Calculated properties

[DFT-PBE] tetragonal NiCu₂Zn in P4/mmm, tetragonal: a = 3.601 Å, unit-cell parameter c = 3.706 Å, density = 8.676 g/cm3, nearest-neighbor distance averaged over all atoms = 2.547 Å, minimum first-shell distance around Ni = 2.547 Å, longest Ni–neighbour distance in the first coordination sphere = 2.584 Å; vs expt.: a = 3.635, c = 3.635 Å (diffraction)
[DFT-PBEsol] LaLuO3 in P3m1, +2% uniaxial strain along [0001], other dimensions held: lowest ω_opt(Γ) (< 0 if imaginary) = 95.23 cm^-1, ⟨ε∞⟩ = 4.739, mean long-wavelength refractive index = 2.177, birefringence (ne − no) = -0.040
[rev-vdW-DF2] trigonal ScGe₂SbTe₅ in P3m1, trigonal, -1.5% biaxial strain in the (0001) plane: atomic volume = 28.6 Å^3/atom
[PBE0@PBE] AgAlSeS in I212121: computed minimum direct band gap = 3.437 eV
[PET-OMAD-S (machine-learned potential)] orthorhombic WTiSi₄ in Cmme, orthorhombic: B0 = 170 GPa
[DFT-PBEsol] perovskite EuTiO₃ in Pm-3m, cubic (remark: doubtful): density of states N(E) averaged over approximately EF ± 0.2 eV = 0.747 states/eV per atom, spin polarization near the Fermi level = 74.00 %
[DFT-PBE] L10 ZnPd in P4/mmm, tetragonal: nearest-neighbor distance averaged over all atoms = 2.671 Å, a = 2.899 Å, unit-cell parameter c = 3.424 Å, mean bond length between the Zn site and its 12 nearest neighbours = 2.747 Å; vs expt.: a = 2.899, c = 3.346 Å (diffraction)
[GW (G₀W₀@PBE)] tetragonal RbKCl₂ in P4/mmm, tetragonal: computed minimum direct band gap = 7.524 eV
[DFT (LDA)] orthorhombic Ba₂OI₂ in Ibam, orthorhombic: atomic volume = 33.0 Å^3/atom
[PET-OMAD-S (machine-learned potential)] rhombohedral Li₄AgCl₅ in R-3m, rhombohedral (remark: without LO-TO splitting): highest phonon wavenumber at q = 0 (without LO–TO splitting) = 395 cm^-1
[DFT-PBE] GaCrO3 in R3c: density = 5.625 g/cm3, nearest-neighbor distance averaged over all atoms = 1.953 Å, a = 5.053 Å, unit-cell parameter c = 13.60 Å, mean bond length between the Ga site and its 6 nearest neighbours = 2.036 Å
[rVV10] monoclinic WPtS₂Se₂ in C2/m, monoclinic: density = 7.800 g/cm3, nearest-neighbor distance averaged over all atoms = 2.478 Å, a = 12.54 Å, b = 3.549 Å, unit-cell parameter c = 6.438 Å, conventional unit cell angle β = 116.8 deg
[DFT-PBE] monoclinic Ti₂PtNiSi₄ in Pm, monoclinic, -0.5% biaxial strain in the (010) plane: atomic volume = 14.5 Å^3/atom
[DFT-r2SCAN] trigonal TaGeC₂ in P3m1, trigonal, on the lattice of TaSiC2 (remark: doubtful): density of states N(E) averaged over approximately EF ± 0.4 eV = 0.161 states/eV per atom
[DFT-PBE] rhombohedral LiBiO₃ in R-3c, rhombohedral, -2% biaxial strain in the (0001) plane: atomic volume = 12.1 Å^3/atom
[SevenNet-0 (machine-learned potential)] InGaAlAs3 in P3m1: B0 = 53 GPa
[rev-vdW-DF2] trigonal Zr₂Si₆C₅Ge₃ in P3m1, trigonal: atomic volume = 14.7 Å^3/atom
[DFT-PBE] tetragonal Li₂SrTaNbO₇ in P4/mmm, tetragonal (remark: doubtful: it includes the strain energy of another functional's geometry): ΔHf = -2.77 eV atom⁻¹
[DFT-PBEsol] rhombohedral Hf₃Zr₂O₁₀ in R-3m, rhombohedral, +4.5% biaxial strain in the (10-10) plane, other dimensions held: mh* (harmonic average over directions) = 0.714 mₑ, strain energy = 70.86 meV atom⁻¹, average in-plane normal stress (+ tensile, − compressive) = 21.76 GPa
[DFT-r2SCAN] rhombohedral GaAlO₃ in R3c, rhombohedral: lowest ω_opt(Γ) (< 0 if imaginary) = 196.0 cm^-1
[RPBE] monoclinic MgGeN₂ in P2₁/c, monoclinic, +1% biaxial strain in the (010) plane: computed minimum direct band gap = 2.070 eV; vs expt.: MgGeN2 (Pna21): band gap = 4.28 eV (film, optical transmittance)
[DFT (LDA)] LuGaO3 in R3c: density = 8.962 g/cm3, nearest-neighbor distance averaged over all atoms = 1.974 Å, a = 5.295 Å, unit-cell parameter c = 13.40 Å, mean bond length between the Lu site and its 6 nearest neighbours = 2.225 Å; vs expt.: LuGaO3 (phase not stated): density = 8.8 g/cm³
[SevenNet-0+D3(BJ) (machine-learned potential)] rocksalt GaN in Fm-3m, cubic, -1.5% biaxial strain in the (001) plane: atomic volume = 9.5 Å^3/atom; vs expt.: unstrained GaN (P63mc): volume = 11.52 Å³/atom (diffraction)
[DFT-PBE] tetragonal PrCo₂Si₂ in I4/mmm, tetragonal, on the lattice of PrAg2Si2: computed VBM–CBM gap = 0.00 eV
[DFT-HSE06] cubic GeSiO₄ in F-43m, cubic: computed minimum direct band gap = 6.051 eV
[HSE06@PBE] cubic CdZnIn₄O₈ in F-43m, cubic, +0.75% uniaxial strain along [001]: computed minimum direct band gap = 2.624 eV
[PBE+U] tetragonal LiNi₂AlO₄ in P4/nmm, tetragonal: ΔHf = -1.78 eV atom⁻¹
[DFT-r2SCAN] rhombohedral Mn₂FeTe₃ in R32, rhombohedral, -0.75% biaxial strain in the (0001) plane: magnetic moment = 1.82 Bohr magnetons per atom
[PET-MAD-S 1.6 (machine-learned potential)] monoclinic GaBSb₂ in Cm, monoclinic (remark: doubtful: it relaxed to a cell whose proportions differ from the given one's by over 8%): atomic volume = 20.5 Å^3/atom
[PET-OMat-S (machine-learned potential)] hexagonal CaGe₂ in P6/mmm, hexagonal: atomic volume = 23.6 Å^3/atom
[DFT-r2SCAN] monoclinic WMo₃N₄ in C2/m, monoclinic: a = 12.41 Å, b = 2.853 Å, unit-cell parameter c = 4.952 Å, density = 10.89 g/cm3, nearest-neighbor distance averaged over all atoms = 2.161 Å, conventional unit cell angle β = 113.3 deg
[DFT-PBEsol] tetragonal Ce₂InO₂ in I4/mmm, tetragonal (remark: doubtful): density of states N(E) averaged over approximately EF ± 0.2 eV = 1.492 states/eV per atom